Calculated properties

With rigid-ion Morse (force field), we obtain for GeO2 in Ibam a volume of 15 Å³/atom. Experiment gives GeO2 (P42/mnm) a volume of 9.22 Å³/atom (diffraction). With PBEsol, we obtain for the Ti-Mo-Pt compound Ti3Mo2Pt in P4/mmm a volume of 15 Å³/atom. With r2SCAN, we obtain for the Ru-In-Pb compound Ru2In3Pb in Fmmm a volume of 22 Å³/atom. With PET-OMat-S (machine-learned potential), we obtain for Ni6SbTe2 in I4mm a volume of 15 Å³/atom. With PBEsol, we obtain for Fe2P2O7 in C2/m a volume of 11 Å³/atom. Experimentally, Fe2P2O7 (P21/c) has a volume of 10.37 Å³/atom (296 K, diffraction). With PBEsol, we obtain for Mg4SeO3 in Pm-3m a volume of 13 Å³/atom. With SevenNet-l3i5 (machine-learned potential), we obtain for the Sr-Ir-Co-Pt compound Sr8Ir4CoPt3 in R3m a volume of 34 Å³/atom. With r²SCAN+D3(BJ)-ATM, we obtain for the titanium vanadium oxide TiVO4 in Pmma a volume of 11 Å³/atom. With MACE-MPA-0 (machine-learned potential), we obtain for CoGa2 in I4/mmm a volume of 15 Å³/atom. Calculations on AlIn4As2Sb3 in Cm with r2SCAN yield a volume of 31 Å³/atom. With PBEsol, we obtain for the Nb-Tl compound Nb5Tl in Cmmm a volume of 18 Å³/atom. Calculations on Heusler Rh2MnSi with SevenNet-0 (machine-learned potential) yield a volume of 13 Å³/atom. Calculations on Sc12Ir2TeSe3 in P-6 with BEEF-vdW yield a volume of 21 Å³/atom. Calculations on the Ti-W-Ir compound Ti3WIr2 in P4/mmm with PBEsol yield a volume of 15 Å³/atom. With SevenNet-0 (machine-learned potential), we obtain for NiCsC2N2Br in I4/mmm a volume of 22 Å³/atom. Calculations on UIrSi3 in I4mm with r2SCAN yield a volume of 17 Å³/atom.